Relaxed structures from a DFT study of Ir on Si's site in HfSiO4 (I41/amd)

They can include metastable forms and reference structures, such as a clean host or a free molecule. Learned potentials proposed many of the starting structures, and made any amorphous part.

A periodic cell (Hf42IrO168Si41, charge -3), relaxed in r2SCAN with forces of up to 0.11 eV/Å left:
252
Lattice="-13.1625 0 5.9708 -6.5812 -13.1625 0 3.2906 3.2906 14.927" pbc="T T T"
O -4.49 -8.244 0.322
Si -3.286 -4.929 0.747
O -6.559 -12.737 0.91
O -6.565 -10.294 0.91
O -9.852 -12.747 1.811
O -3.29 -6.144 1.826
O -3.288 -3.712 1.823
Ir -5.704 -11.516 2.225
Si -6.577 -4.954 2.23
Hf -3.272 -1.623 2.244
O -7.794 -8.258 2.645
O -5.357 -8.274 2.645
O -1.211 -1.613 2.642
O -5.36 -1.642 2.651
O -11.947 -11.516 3.332
O -7.794 -4.945 3.312
O -5.361 -4.943 3.311
O -7.811 -11.516 3.525
Si -6.578 -8.267 3.725
Hf -9.868 -4.947 3.725
Hf -3.29 -4.941 3.72
Si -6.575 -1.65 3.732
Hf -9.73 -11.519 3.768
O -9.88 -2.882 4.135
O -3.287 -2.877 4.149
O -9.883 -9.426 4.155
O -9.87 -7.004 4.151
O -3.301 -7.007 4.156
O -3.299 -0.451 4.152
O -13.19 -9.43 4.822
O -13.144 -7.001 4.805
O -6.576 -7.012 4.779
O -6.562 -2.878 4.796
O -6.608 -0.444 4.819
O -6.598 -9.414 4.876
O -0.025 -0.459 4.88
Hf -13.256 -11.516 5.227
Si -9.883 -8.219 5.232
Hf -6.579 -4.952 5.211
Hf -13.156 -4.93 5.239
Si -9.859 -1.659 5.211
Si -3.299 -1.659 5.228
Hf -6.698 -11.516 5.3
O -17.674 -11.518 5.461
O -15.337 -11.516 5.631
O -11.081 -4.935 5.634
O -8.652 -4.94 5.637
O -4.507 -4.94 5.628
O -2.071 -4.931 5.632
O -11.195 -11.515 5.703
O -8.764 -11.519 5.741
O -4.499 -8.26 6.31
O -15.217 -8.151 6.278
O -11.1 -8.218 6.311
O -8.677 -8.201 6.322
O -8.635 -1.718 6.275
O -4.517 -1.655 6.306
O -2.095 -1.672 6.321
O -11.071 -1.628 6.29
Hf -13.17 -8.224 6.72
Hf -6.597 -8.247 6.712
Si -9.869 -4.932 6.717
Si -3.292 -4.938 6.706
Hf -13.162 -1.562 6.678
Hf -6.588 -1.647 6.714
Si -16.71 -11.515 6.801
Si -9.99 -11.514 6.77
O -6.588 -6.158 7.115
O -13.151 -6.144 7.13
O -13.15 -3.709 7.125
O -6.576 -3.727 7.117
O -13.171 -10.286 7.152
O -6.809 -10.25 7.223
O -6.589 0.417 7.151
O -0.214 0.382 7.222
O -16.164 -10.233 7.733
O -9.583 0.366 7.731
O -9.929 -10.291 7.847
O -3.29 -6.155 7.779
O -9.882 -6.144 7.802
O -9.872 -3.72 7.798
O -3.303 -3.726 7.791
O -3.349 0.425 7.846
Si -13.118 -11.516 8.209
Si -6.621 -11.515 8.215
Hf -16.441 -8.242 8.203
Hf -9.877 -8.222 8.219
Hf -3.293 -8.243 8.207
Si -13.159 -4.918 8.201
Si -6.589 -4.942 8.194
Hf -9.858 -1.624 8.203
Hf -3.294 -1.64 8.215
O -14.366 -8.181 8.625
O -11.941 -8.218 8.64
O -7.822 -8.173 8.647
O -5.378 -8.239 8.617
O -7.783 -1.689 8.618
O -1.234 -1.693 8.645
O -11.936 -1.591 8.618
O -5.359 -1.648 8.633
O -14.269 -11.516 9.348
O -11.911 -11.513 9.301
O -14.377 -4.934 9.282
O -11.947 -4.932 9.29
O -7.802 -4.934 9.281
O -5.373 -4.943 9.27
O 1.21 1.65 9.261
O -1.224 1.643 9.353
Hf -16.339 -11.517 9.53
Si -13.162 -8.212 9.711
Si -6.591 -8.22 9.701
Hf -9.878 -4.92 9.698
Hf -3.295 -4.93 9.675
Si -6.579 -1.65 9.704
Si -0.003 -1.65 9.699
Si -13.159 -1.602 9.695
Hf -3.291 1.649 9.733
O -18.26 -11.547 9.969
O -16.416 -9.44 10.093
O -9.868 -9.432 10.142
O -9.885 -6.994 10.13
O -3.315 -7 10.087
O -9.884 -2.863 10.129
O -3.303 -2.855 10.11
O -9.821 -0.434 10.091
O -3.287 -0.426 10.136
O -13.156 -2.859 10.747
O -13.167 -9.431 10.793
O -6.599 -9.44 10.777
O -13.159 -6.998 10.792
O -6.582 -7.001 10.777
O -6.582 -2.864 10.785
O -6.584 -0.434 10.788
O -0.006 -0.435 10.78
Hf -13.201 -11.515 11.209
Si -16.452 -8.244 11.187
Si -9.877 -8.21 11.209
Si -3.306 -8.215 11.174
Hf -13.162 -4.913 11.184
Hf -6.586 -4.936 11.185
Si -9.867 -1.625 11.189
Si -3.293 -1.648 11.2
Hf -0.012 1.645 11.183
O -15.368 -11.52 11.585
O -11.091 -4.93 11.609
O -8.66 -4.93 11.605
O -4.517 -4.886 11.562
O -2.079 -4.899 11.563
O -4.532 1.647 11.631
O -2.091 1.645 11.637
O 2.059 1.594 11.567
O -17.985 -11.498 12.245
O -4.539 -8.213 12.228
O -15.234 -8.22 12.27
O -11.095 -8.22 12.284
O -8.663 -8.211 12.289
O -8.651 -1.65 12.274
O -11.078 -1.608 12.28
O -4.512 -1.644 12.276
O -2.073 -1.649 12.275
Si -3.298 -4.895 12.638
Hf -13.17 -8.215 12.696
Hf -6.583 -8.224 12.694
Si -9.874 -4.93 12.687
Hf -13.175 -1.622 12.682
Hf -6.586 -1.65 12.688
Hf 0.002 -1.645 12.684
Si -3.311 1.643 12.705
Si -9.927 1.647 12.756
O -13.192 -10.302 13.105
O -6.593 -10.308 13.088
O -13.158 -6.144 13.098
O -6.594 -6.141 13.086
O -13.157 -3.712 13.085
O -6.585 -3.717 13.096
O -6.611 0.43 13.102
O -0.006 0.426 13.096
O -3.325 -6.127 13.657
O -3.286 -3.697 13.734
O -16.308 -10.296 13.834
O -9.882 -10.298 13.778
O -9.877 -6.148 13.766
O -9.872 -3.716 13.765
O -9.744 0.42 13.835
O -3.298 0.423 13.777
Hf -3.314 -8.223 14.142
Hf -9.87 -8.224 14.199
Si -13.158 -4.924 14.17
Si -6.587 -4.934 14.176
Hf -3.286 -1.659 14.195
Hf -9.868 -1.634 14.186
Si -6.585 1.644 14.186
Si -0.006 1.644 14.175
O -5.415 -8.227 14.535
O -14.378 -8.206 14.597
O -11.95 -8.229 14.589
O -7.813 -8.226 14.618
O -7.791 -1.67 14.596
O -11.949 -1.633 14.591
O -5.365 -1.647 14.59
O -1.211 -1.636 14.592
O -14.379 -4.926 15.24
O -5.372 -4.927 15.246
O -5.351 1.638 15.245
O 1.209 1.635 15.246
O -11.942 -4.924 15.251
O -7.805 -4.94 15.253
O -7.768 1.639 15.294
O -1.224 1.648 15.252
Hf -3.291 -5.019 15.631
Si -13.161 -8.223 15.679
Si -6.566 -8.228 15.681
Hf -9.868 -4.941 15.677
Si -6.575 -1.661 15.675
Hf -9.857 1.638 15.671
Hf -3.285 1.645 15.685
O -16.482 -9.442 16.083
O -9.878 -9.442 16.091
O -9.881 -7.012 16.088
O -9.87 -2.872 16.087
O -3.281 -2.868 16.075
O -9.876 -0.449 16.097
O -3.287 -0.433 16.091
O -13.15 -9.453 16.734
O -13.148 -6.992 16.732
O -6.562 -7 16.739
O -6.571 -0.443 16.749
O -13.147 -2.862 16.752
O -6.574 -2.876 16.753
Si -9.85 -8.227 17.185
Hf -6.565 -4.965 17.174
Hf -13.16 -4.938 17.161
Si -9.871 -1.662 17.172
Hf -6.576 1.645 17.162
O -11.082 -4.922 17.575
O -8.653 -4.943 17.579
O -8.658 1.606 17.551
O -4.497 1.629 17.572
O -15.229 -8.214 18.167
O -11.093 -8.225 18.238
O -11.088 -1.659 18.248
O -8.649 -1.66 18.243
Si -9.886 1.604 18.616
Hf -13.154 -8.225 18.687
Si -9.868 -4.934 18.661
O -13.149 -6.117 19.039
O -6.568 2.826 19.038
O -13.178 -3.702 19.064
O -9.912 2.84 19.631
O -9.87 0.405 19.71
Si -13.15 -4.923 20.141
O -11.944 -1.641 20.563

A periodic cell (Hf42IrO168Si41, charge -2, atomic moments summing to 0.9 μB), relaxed in r2SCAN:
252
Lattice="-13.1625 0 5.9708 -6.5812 -13.1625 0 3.2906 3.2906 14.927" pbc="T T T"
O -4.5 -8.229 0.328
Si -3.28 -4.937 0.746
O -6.457 -12.892 0.908
O -6.648 -10.311 1.031
O -9.462 -12.654 1.841
O -3.28 -6.15 1.827
O -3.282 -3.716 1.824
Si -6.573 -4.944 2.23
Hf -3.245 -1.656 2.238
Ir -7.255 -11.984 2.451
O -5.366 -8.218 2.638
O -1.202 -1.705 2.646
O -5.336 -1.621 2.646
O -7.806 -8.194 2.695
O -11.917 -11.53 3.31
O -7.791 -4.912 3.312
O -5.354 -4.929 3.314
O -5.479 -11.556 3.391
Si -6.56 -8.218 3.745
Hf -9.86 -4.927 3.721
Hf -3.286 -4.941 3.732
Si -6.558 -1.634 3.724
Hf -9.784 -11.454 3.825
O -7.956 -10.667 3.772
O -3.285 -7.008 4.148
O -9.844 -2.86 4.12
O -3.284 -2.865 4.145
O -3.289 -0.439 4.114
O -10.079 -9.38 4.171
O -9.868 -6.971 4.166
O -13.153 -9.439 4.811
O -13.158 -7.013 4.813
O -6.591 -6.96 4.795
O -6.557 -2.852 4.8
O -0.002 -0.459 4.842
O -6.572 -0.422 4.807
O -6.337 -9.317 4.925
Hf -13.156 -11.514 5.22
Hf -6.616 -11.444 5.167
Si -9.902 -8.19 5.242
Hf -13.153 -4.951 5.225
Hf -6.576 -4.927 5.218
Si -9.841 -1.65 5.205
Si -3.286 -1.635 5.217
O -17.623 -11.495 5.586
O -11.079 -4.933 5.638
O -8.647 -4.911 5.638
O -4.498 -4.933 5.638
O -2.067 -4.933 5.636
O -15.219 -11.514 5.653
O -11.114 -11.513 5.675
O -8.689 -11.699 5.756
O -15.234 -8.229 6.302
O -8.655 -8.248 6.287
O -11.05 -1.703 6.278
O -8.63 -1.64 6.288
O -4.504 -1.632 6.297
O -2.083 -1.645 6.312
O -11.091 -8.173 6.351
O -4.459 -8.155 6.355
Hf -13.126 -1.674 6.625
Si -16.461 -11.514 6.713
Hf -13.167 -8.237 6.729
Hf -6.552 -8.21 6.719
Si -9.863 -4.931 6.717
Si -3.282 -4.932 6.716
Hf -6.573 -1.634 6.715
Si -9.919 -11.557 6.773
O -13.175 -10.299 7.142
O -13.165 -6.179 7.14
O -6.582 -6.134 7.127
O -13.149 -3.762 7.11
O -6.574 -3.704 7.13
O -6.591 0.43 7.14
O -6.623 -10.277 7.153
O 0.009 0.416 7.154
O -16.483 -10.302 7.796
O -9.893 -10.311 7.821
O -9.854 -6.149 7.798
O -3.264 -6.141 7.802
O -9.86 -3.721 7.802
O -3.292 -3.715 7.793
O -9.907 0.422 7.778
O -3.381 0.414 7.871
Si -13.208 -11.516 8.225
Si -6.602 -11.515 8.199
Hf -16.474 -8.237 8.208
Hf -9.866 -8.23 8.221
Hf -3.276 -8.22 8.215
Si -13.156 -4.953 8.208
Si -6.576 -4.922 8.207
Hf -9.88 -1.637 8.2
Hf -3.29 -1.65 8.223
O -14.385 -8.231 8.63
O -11.944 -8.231 8.642
O -7.8 -8.209 8.629
O -5.357 -8.213 8.632
O -11.923 -1.678 8.614
O -5.366 -1.652 8.625
O -7.801 -1.644 8.621
O -1.222 -1.646 8.629
O -14.429 -11.52 9.291
O -11.983 -11.506 9.306
O -14.373 -4.941 9.287
O -11.937 -4.949 9.286
O -7.789 -4.925 9.29
O -5.357 -4.932 9.282
O -1.233 1.633 9.294
O 1.201 1.66 9.279
Hf -16.624 -11.518 9.684
Si -13.167 -8.226 9.708
Si -6.58 -8.22 9.701
Hf -9.862 -4.933 9.702
Hf -3.281 -4.94 9.696
Si -13.139 -1.64 9.69
Si -6.586 -1.646 9.7
Si 0.001 -1.644 9.698
Hf -3.314 1.642 9.731
O -16.477 -9.436 10.122
O -9.861 -9.44 10.132
O -9.856 -7.007 10.126
O -3.271 -7.012 10.108
O -9.862 -2.865 10.12
O -3.29 -2.861 10.114
O -9.885 -0.431 10.108
O -3.289 -0.431 10.142
O -13.163 -9.438 10.789
O -6.589 -9.441 10.773
O -13.16 -7.005 10.783
O -6.582 -7.003 10.781
O -13.145 -2.871 10.769
O -6.582 -2.862 10.778
O -6.583 -0.432 10.781
O -0.001 -0.431 10.781
Hf -13.204 -11.515 11.182
Si -16.445 -8.223 11.203
Si -9.852 -8.222 11.209
Si -3.273 -8.23 11.197
Hf -13.154 -4.924 11.194
Hf -6.571 -4.934 11.195
Si -3.287 -1.653 11.206
Si -9.871 -1.641 11.19
Hf -0.004 1.646 11.178
O -17.678 -11.492 11.628
O -15.239 -11.516 11.617
O -11.08 -4.94 11.608
O -8.649 -4.933 11.607
O -4.499 -4.922 11.588
O -2.066 -4.909 11.582
O -4.517 1.641 11.618
O -2.079 1.649 11.615
O -4.51 -8.225 12.236
O -15.213 -8.232 12.267
O -11.073 -8.221 12.28
O -8.639 -8.223 12.298
O -4.507 -1.65 12.278
O -2.067 -1.657 12.279
O -11.079 -1.649 12.278
O -8.652 -1.639 12.269
Si -16.456 -11.507 12.683
Hf -13.148 -8.224 12.686
Hf -6.544 -8.224 12.685
Si -9.864 -4.938 12.688
Si -3.279 -4.918 12.67
Hf -13.163 -1.618 12.673
Hf -6.577 -1.642 12.684
Hf 0.002 -1.645 12.685
Si -3.296 1.64 12.693
O -13.151 -10.295 13.099
O -6.557 -10.304 13.084
O -13.15 -6.147 13.099
O -6.594 -6.142 13.101
O -13.157 -3.712 13.094
O -6.574 -3.715 13.095
O -6.579 0.428 13.097
O -0.022 0.428 13.1
O -3.26 -6.152 13.7
O -3.289 -3.709 13.746
O -16.45 -10.293 13.769
O -9.867 -10.303 13.772
O -9.857 -6.154 13.768
O -9.87 -3.718 13.761
O -9.873 0.436 13.767
O -3.273 0.426 13.776
Hf -9.845 -8.229 14.197
Hf -3.257 -8.228 14.238
Si -13.152 -4.926 14.173
Si -6.58 -4.926 14.184
Hf -3.286 -1.676 14.201
Hf -9.875 -1.643 14.174
Si -6.571 1.648 14.17
Si 0.013 1.651 14.171
O -5.367 -8.173 14.519
O -14.359 -8.221 14.588
O -11.925 -8.223 14.591
O -11.943 -1.649 14.594
O -7.797 -1.65 14.588
O -5.366 -1.638 14.59
O -1.204 -1.639 14.595
O -7.775 -8.284 14.661
O -14.369 -4.927 15.25
O 1.232 1.601 15.237
O -7.788 1.651 15.243
O -11.937 -4.929 15.255
O -7.804 -4.91 15.251
O -5.374 -4.924 15.266
O -5.353 1.644 15.252
O -1.183 1.716 15.281
Hf -9.876 1.645 15.65
Si -13.143 -8.222 15.668
Si -6.501 -8.165 15.674
Hf -3.298 -5.071 15.673
Hf -9.862 -4.931 15.674
Si -6.581 -1.645 15.667
Hf -3.277 1.647 15.671
O -16.436 -9.446 16.081
O -9.871 -9.439 16.093
O -9.86 -7.006 16.09
O -9.876 -2.861 16.075
O -3.291 -2.856 16.075
O -9.868 -0.437 16.072
O -3.269 -0.417 16.093
O -13.14 -9.443 16.74
O -13.142 -7.003 16.741
O -6.623 -6.96 16.745
O -13.157 -2.86 16.75
O -6.576 -0.423 16.737
O -6.582 -2.852 16.755
Hf -6.57 1.649 17.146
Si -9.848 -8.221 17.176
Hf -13.158 -4.933 17.158
Hf -6.573 -4.927 17.188
Si -9.869 -1.648 17.158
O -11.089 1.591 17.534
O -8.642 1.597 17.527
O -11.089 -4.935 17.581
O -8.668 -4.897 17.56
O -4.484 1.648 17.57
O -15.202 -8.224 18.215
O -11.075 -8.217 18.248
O -11.085 -1.656 18.237
O -8.649 -1.654 18.235
Si -9.863 1.607 18.599
Hf -13.159 -8.221 18.657
Si -9.867 -4.934 18.656
O -13.146 -6.141 19.056
O -13.157 -3.715 19.071
O -6.561 2.858 19.055
O -9.856 2.836 19.616
O -9.853 0.392 19.688
Si -13.161 -4.935 20.149
O -11.938 -1.649 20.562

A periodic cell (Hf42IrO168Si41, atomic moments summing to 0.9 μB), relaxed in r2SCAN:
252
Lattice="-13.1625 0 5.9708 -6.5812 -13.1625 0 3.2906 3.2906 14.927" pbc="T T T"
O -4.509 -8.211 0.317
Si -3.289 -4.935 0.746
O -6.582 -12.756 0.843
O -6.581 -10.273 0.838
O -9.82 -12.725 1.839
O -3.297 -6.154 1.823
O -3.282 -3.717 1.825
Ir -6.59 -11.51 2.238
Si -6.579 -4.926 2.238
Hf -3.278 -1.637 2.241
O -7.789 -8.28 2.638
O -5.376 -8.277 2.637
O -1.205 -1.592 2.641
O -5.354 -1.635 2.657
O -11.957 -11.517 3.322
O -7.795 -4.932 3.317
O -5.362 -4.927 3.314
O -7.826 -11.526 3.638
Si -6.582 -8.25 3.734
Hf -9.869 -4.941 3.73
Hf -3.29 -4.934 3.728
Si -6.573 -1.642 3.734
Hf -9.91 -11.517 3.789
O -9.859 -7.016 4.145
O -3.306 -7.012 4.14
O -9.861 -2.867 4.141
O -3.276 -2.856 4.143
O -9.886 -9.445 4.162
O -3.304 -0.426 4.161
O -13.168 -9.452 4.814
O -13.163 -7.024 4.81
O -6.582 -7.006 4.788
O -6.579 -2.86 4.809
O -6.583 -0.427 4.815
O -6.584 -9.424 4.866
O 0 -0.45 4.872
Hf -13.187 -11.52 5.235
Si -9.875 -8.224 5.234
Hf -13.162 -4.961 5.223
Hf -6.583 -4.936 5.217
Si -9.867 -1.647 5.216
Si -3.291 -1.647 5.233
Hf -6.585 -11.518 5.368
O -17.656 -11.518 5.577
O -11.089 -4.943 5.636
O -8.657 -4.934 5.636
O -4.509 -4.928 5.629
O -2.074 -4.931 5.629
O -15.243 -11.518 5.662
O -11.12 -11.515 5.66
O -8.689 -11.513 5.745
O -15.243 -8.241 6.305
O -11.095 -8.221 6.31
O -8.664 -8.223 6.319
O -4.505 -8.225 6.311
O -11.087 -1.66 6.289
O -8.658 -1.631 6.305
O -4.511 -1.649 6.307
O -2.079 -1.644 6.317
Si -16.488 -11.517 6.714
Hf -13.167 -8.234 6.72
Hf -6.586 -8.218 6.72
Si -9.874 -4.932 6.716
Si -3.291 -4.93 6.707
Hf -13.158 -1.68 6.666
Hf -6.584 -1.647 6.719
Si -9.924 -11.512 6.767
O -13.168 -10.302 7.141
O -13.167 -6.163 7.129
O -6.587 -6.149 7.117
O -13.161 -3.731 7.131
O -6.591 -3.717 7.123
O -6.586 0.427 7.14
O -6.587 -10.291 7.188
O -0.004 0.421 7.189
O -16.515 -10.309 7.808
O -9.922 -10.292 7.838
O -9.876 -6.146 7.8
O -3.29 -6.147 7.781
O -9.88 -3.712 7.793
O -3.293 -3.715 7.789
O -9.932 0.439 7.81
O -3.341 0.431 7.836
Si -13.164 -11.519 8.218
Hf -16.464 -8.232 8.207
Hf -9.877 -8.219 8.223
Hf -3.289 -8.224 8.199
Si -13.164 -4.948 8.209
Si -6.589 -4.934 8.2
Hf -9.879 -1.637 8.209
Hf -3.294 -1.64 8.217
Si -0.002 1.647 8.255
O -14.389 -8.235 8.624
O -11.954 -8.223 8.627
O -7.803 -8.218 8.626
O -5.366 -8.219 8.623
O -11.955 -1.592 8.61
O -7.806 -1.639 8.623
O -5.372 -1.647 8.623
O -1.216 -1.65 8.627
O -14.382 -11.517 9.292
O -11.955 -11.515 9.307
O -14.382 -4.946 9.284
O -11.947 -4.944 9.287
O -7.803 -4.932 9.282
O -5.37 -4.936 9.271
O -1.225 1.646 9.317
O 1.226 1.646 9.306
O -18.51 -11.524 9.605
Hf -9.879 -11.509 9.727
Si -13.171 -8.228 9.704
Si -6.583 -8.224 9.702
Hf -9.874 -4.931 9.701
Hf -3.291 -4.921 9.674
Si -13.161 -1.621 9.708
Si -6.588 -1.641 9.702
Si 0.002 -1.646 9.704
Hf -16.426 -11.518 9.756
O -16.445 -9.444 10.127
O -9.87 -9.435 10.132
O -9.874 -7.003 10.121
O -3.29 -6.997 10.085
O -9.886 -2.856 10.113
O -3.293 -2.846 10.102
O -9.859 -0.428 10.13
O -3.29 -0.419 10.127
O -13.165 -9.443 10.786
O -6.587 -9.442 10.78
O -13.17 -7.01 10.78
O -6.589 -7.005 10.777
O -13.162 -2.867 10.759
O -6.59 -2.858 10.779
O -6.582 -0.426 10.783
O 0 -0.431 10.785
Si -3.294 -8.221 11.147
Si -16.455 -8.223 11.198
Si -9.873 -8.216 11.204
Hf -13.162 -4.935 11.188
Hf -6.584 -4.932 11.182
Si -9.871 -1.648 11.203
Si -3.289 -1.639 11.195
Hf -6.566 1.646 11.201
Hf 0.004 1.644 11.203
O -15.211 -11.521 11.623
O -11.089 -4.934 11.607
O -8.658 -4.931 11.603
O -4.51 -4.884 11.565
O -2.07 -4.884 11.566
O -4.5 1.652 11.619
O -2.07 1.651 11.621
O -17.644 -11.522 11.71
O -4.518 -8.221 12.216
O -15.236 -8.22 12.274
O -11.09 -8.218 12.28
O -8.657 -8.217 12.286
O -8.652 -1.652 12.279
O -11.082 -1.649 12.288
O -4.506 -1.639 12.273
O -2.072 -1.642 12.274
Si -3.29 -4.885 12.636
Hf -13.161 -8.224 12.688
Hf -6.589 -8.223 12.684
Si -9.871 -4.937 12.685
Hf -13.162 -1.653 12.693
Hf -6.579 -1.646 12.688
Hf 0.003 -1.648 12.685
Si -9.825 1.641 12.729
Si -3.283 1.656 12.698
O -13.148 -10.3 13.104
O -6.577 -10.304 13.094
O -13.156 -6.152 13.093
O -6.582 -6.146 13.086
O -13.158 -3.721 13.089
O -6.584 -3.718 13.095
O -6.567 0.428 13.103
O 0 0.426 13.102
O -3.29 -6.122 13.656
O -3.289 -3.691 13.747
O -16.403 -10.301 13.792
O -9.866 -10.292 13.776
O -9.869 -6.153 13.767
O -9.865 -3.725 13.768
O -9.821 0.42 13.8
O -3.282 0.438 13.772
Hf -3.294 -8.225 14.036
Hf -9.871 -8.222 14.189
Si -13.156 -4.936 14.171
Si -6.583 -4.936 14.172
Hf -9.866 -1.656 14.189
Hf -3.287 -1.625 14.178
Si -6.564 1.645 14.182
Si 0.003 1.645 14.177
O -5.386 -8.226 14.537
O -14.376 -8.222 14.587
O -11.943 -8.225 14.593
O -7.802 -8.225 14.617
O -11.942 -1.653 14.599
O -7.789 -1.658 14.595
O -5.357 -1.646 14.593
O -1.214 -1.64 14.593
O -14.375 -4.932 15.242
O -5.362 -4.923 15.244
O 1.223 1.63 15.249
O -7.791 -4.952 15.261
O -11.942 -4.934 15.254
O -7.776 1.642 15.262
O -5.348 1.643 15.261
O -1.207 1.659 15.264
Hf -3.291 -4.899 15.615
Si -13.162 -8.226 15.669
Si -6.558 -8.227 15.67
Hf -9.868 -4.943 15.67
Si -6.573 -1.654 15.673
Hf -9.855 1.63 15.674
Hf -3.28 1.653 15.68
O -16.453 -9.45 16.069
O -9.878 -9.442 16.095
O -9.879 -7.011 16.092
O -9.864 -2.879 16.087
O -3.288 -2.85 16.085
O -9.867 -0.451 16.087
O -3.284 -0.418 16.088
O -13.157 -9.445 16.745
O -13.159 -7.008 16.745
O -6.528 -7.021 16.768
O -13.157 -2.861 16.753
O -6.57 -2.872 16.753
O -6.572 -0.438 16.753
Si -9.881 -8.226 17.172
Hf -13.159 -4.934 17.153
Hf -6.573 -4.946 17.167
Si -9.868 -1.664 17.167
Hf -6.568 1.64 17.158
O -8.643 1.593 17.548
O -8.648 -4.951 17.582
O -11.083 -4.941 17.575
O -11.084 1.593 17.555
O -4.496 1.646 17.579
O -15.231 -8.222 18.185
O -11.084 -1.662 18.246
O -8.65 -1.666 18.245
O -11.096 -8.227 18.253
Si -9.863 1.593 18.62
Hf -13.164 -8.227 18.651
Si -9.869 -4.949 18.657
O -13.163 -6.148 19.057
O -13.155 -3.718 19.066
O -6.578 2.856 19.058
O -9.864 2.832 19.637
O -9.863 0.397 19.725
Si -13.161 -4.936 20.142
O -11.944 -1.651 20.565
